DFT results

Compound, Space group, System, Functional, Remark, Result, experiment
AlCuNi, "P3m1, #156", "neutral Cu vacancy (V_{Cu}), periodic cell with 27 atoms", PBE, -, density of states within about 0.4 eV of the Fermi level 0.611 states/eV per atom, -
NiMoSi, -, "(110)-cut slab, slab thickness of about 10 Å, indexed in the ordered cell, Mo atoms nearest the surface replaced with Cr", PBE, -, density of states within about 0.2 eV of the Fermi level 1.022 states/eV per atom; spin polarisation near the Fermi level 42.51 %; largest spin moment on one atom 3.279 μB, -
wurtzite CdS, P63mc, "(10-10) surface, 7.1 Å film", revPBE+D3(BJ), -, electron affinity 4.0 eV, "CdS (P63mc): electron affinity = 4.8 eV (single crystal, photoemission)"
(100)-oriented NiPtGeSi surface, "Pmn2_1, #31", t_film = 3.5 Å, PBEsol, -, surface energy 1.4 J/m2, -
Sn3N4, P31c, "neutral N vacancy (site 1 of 4), 28-atom cell", PBEsol, doubtful, net spin moment of the cell 0.155 μB; largest spin moment on one atom 0.028 μB, -
MnO, -, "(110)-cut slab, approximately 9 Å thick", PBEsol, not the ground state, work function 3.6 eV, -
alpha-cristobalite GeO2, "P4_12_12, #92", "B dopant on a Ge site (B_{Ge}), 1-in-8 replacement", PBE, -, net spin moment of the cell 1 μB; largest spin moment on one atom 0.181 μB, -
ordered W0.5Mo0.5Sb, "P-6m2, #187", -, PBE, -, lattice constant a 3.571 Å; lattice constant c 7.255 Å; density 10.85 g/cm³; mean distance to the nearest neighbour 2.744 Å; shortest distance between two atoms 2.743 Å, -
Sn3Ba5, "Fmmm, #69", "Ga dopant on a Sn site (Ga_{Sn}) (8-fold site), 1-in-12 replacement", PBE, -, density of states within about 0.4 eV of the Fermi level 0.682 states/eV per atom, -
(11-20)-oriented ordered AlP0.5As0.5 surface, "R3m, #160", t_film = 5.9 Å, r2SCAN, -, ionization potential 5.7 eV, -
Sn4Pd4TiZr3, "P-43m, #215", -, PBEsol, -, formation energy -0.8 eV/atom, -
AlCu, -, "(11-20) film, about 8 Å thick ({110} on the underlying cubic axes)", PBE, doubtful, density of states within about 0.2 eV of the Fermi level 0.480 states/eV per atom, -
hexagonal-diamond Ge, P63/mmc, "(0001) surface, 13.4 Å film, hydrogen-capped", PBEsol, -, electron affinity 4.2 eV, -
GaAl5NP2As3, "Cm, #8", -, PBE+D3(BJ), -, calculated gap between filled and empty levels 0.133 eV, -
(0001)-oriented Bi2Mg2Eu surface, "P-3m1, #164", t_film = 7.6 Å, PBEsol, -, magnetic moment 1.4 μB/atom, -
(11-20)-oriented GaInAsBi surface, "R3m, #160", t_film = 6.7 Å, PBE, -, calculated band gap 0.2 eV, -